Mg1 Ni2 O4 in I41/a, indium-on-magnesium substitution, 1 out of 4 by GGA-PBE => net spin moment of the cell 8.955 μB, largest spin moment on one atom 0.904 μB
In2AlP3 in P3m1, Ge substituting for P (next to 1 Al and 3 In), 1 in 12 by GGA-PBE (remark: doubtful: the moment doesn't fit the electron count, so bands are partly filled on this k-mesh) => net spin moment of the cell 0.556 μB, largest spin moment on one atom 0.081 μB
MnBi2Se2Te2 in R-3m by DFT-LDA => largest spin moment on one atom 4.655 μB
Bi2 O4 Sr1, nanosheet by HSEsol => computed band gap 3.88 eV
TaNbSSe3 in P3m1, neutral S vacancy, 24-atom cell, from the pure elements by PBE+D3(BJ) => formation energy 3.10 eV
Ga1 In3 Se3 Te1 in Cm, nanosheet, 2-layer by PBE+D3(BJ) => cleavage energy 0.31 J/m2
rock-salt PbS(110) surface, slab thickness = 6.4 Å by WC (remark: doubtful: it includes the strain energy of another functional's geometry) => surface energy 0.75 J/m2
Al6 As1 P4 Sb1 in Cm by PET-MAD-S 1.6 (machine-learned potential) => formation energy -0.60 eV/atom
Ge1 Pd1 Ti1 in P31m, neutral germanium vacancy (next to 3 Pd and 6 Ti), supercell size: 27 atoms by GGA-PBE => mean outward shift of the defect site's first shell of neighbours -0.061 Å, largest shift of a host atom 0.632 Å
Se1 Te1 Zr1 in P3m1, nanosheet, 1 ML by PBE+D3(BJ) => formation energy -0.99 eV/atom
kawazulite (Bi2Te2Se), nanosheet, 3-layer by HSEsol => computed band gap 0.80 eV [lab value: bulk Bi2Te2Se (kawazulite, rhombohedral tetradymite-type, R-3m): band gap 0.3 eV (single crystal, 295 K, infrared reflectance with Kramers-Kronig analysis)]
graphite (C) in P63/mmc by rVV10 => lattice constant a 2.471 Å, lattice constant c 6.723 Å, density 2.244 g/cm³, mean distance to the nearest neighbour 1.427 Å, mean spacing of the layers 3.361 Å [lab value: a = 2.461, c = 6.707 Å (graphite (A9)), density 3.51 g/cm³ (hexagonal diamond, theoretical density)]
Sb2 Se3 in Pnma, nanosheet, 3-layer by PET-OMAD-S+D3(BJ) (machine-learned potential) => cleavage energy 0.85 J/m2
Mo1 Na1 O2(11-20) surface in R-3m, slab thickness = 8.5 Å by r²SCAN => surface energy 1.21 J/m2
Ag1 Al1 F5 K1 in Pmmm by GGA-PBE => highest zone-centre vibration of the computed cell 614.1 cm⁻¹
H4 Li2 Pd1(101) surface in I4/mmm, slab thickness = 7.4 Å by SCAN => ionization potential 5.78 eV
Se1 Te1 Zn2(11-20) surface in R3m, slab thickness = 6.2 Å by HSE => electron affinity 3.39 eV
Na4SnS4 in P-421c, (001) surface, 10.5 Å film by HSE06@PBE => computed band gap 3.03 eV [lab value: bulk Na4SnS4 (tetragonal, second modification): band gap 3.25 eV]
Ba1 Cl2 F2 Sr1 in Imma, sulfur-on-chlorine substitution (9-fold site), 1 out of 8 by GGA-PBE => net spin moment of the cell 1 μB, largest spin moment on one atom 0.498 μB
Al4As3Sb in Cm, neutral Al vacancy (site 4 of 4), under +1.2% of biaxial strain in the (10-10) plane (on the ordered crystal's own axes), 32-atom cell by HSE (remark: doubtful) => computed widest gap near the Fermi level 0.901 eV, net spin moment of the cell 0.500 μB, largest spin moment on one atom 0.141 μB
Fe2 Ni1(110) surface in I4/mmm, slab thickness = 5.2 Å by GGA-PBEsol => magnetic moment 2.06 μB/atom
S1 Se2 Zn3(11-20) surface in P3m1, slab thickness = 8.0 Å by GGA-PBE => surface energy 0.32 J/m2
Hf1 Nb1 O4 in P-4m2 by RPBE (remark: doubtful) => density of states within about 0.4 eV of the Fermi level 0.524 states/eV per atom
Ti2CN in Pmmn by GGA-PBE (remark: doubtful: it includes the strain energy of another functional's geometry) => formation energy -1.33 eV/atom
In2GaAlO6 in P-6m2, Ti substituting for In, 1 in 6 by GGA-PBE (remark: doubtful: the moment doesn't fit the electron count, so bands are partly filled on this k-mesh) => computed widest gap near the Fermi level 1.970 eV, computed gap between filled and empty levels 0.000 eV
Pt1 S4 Sn1 in C2/m, nanosheet, 1 ML by r²SCAN => electron effective mass 0.50 m_e
C7 Ge1 Si8 in Pm, arsenic-on-carbon substitution (site 5 of 7), 14.3% As-doped by r²SCAN => density of states within about 0.4 eV of the Fermi level 0.093 states/eV per atom
C1 N1 Nb2 in P4/mmm by r²SCAN => volume 11.0 Å³/atom
Ca1 Mn1 Sn1(100) surface in P4/nmm, slab thickness = 8.9 Å by GGA-PBEsol (remark: not the ground state) => mean distance to the nearest neighbour 2.766 Å, distance between the film's outermost nuclei 6.775 Å, shortest distance between two atoms 2.608 Å
Ag3 O4(010) surface in P21/c, slab thickness = 9.2 Å by PBE+D3(BJ) => work function 6.10 eV
Ag4 La1 Li3 in Im-3m by GGA-PBEsol => density 6.239 g/cm³, mean distance to the nearest neighbour 2.945 Å, lattice constant a 6.802 Å, mean distance from Li to its 8 nearest neighbours 2.945 Å, mean distance from La to its 8 nearest neighbours 2.945 Å
body-centered cubic Mo(001) surface, slab thickness = 6.3 Å by GGA-PBE => surface energy 3.19 J/m2 [lab value: Mo (Im-3m): mean surface energy 1.96 J/m² (at melting point)]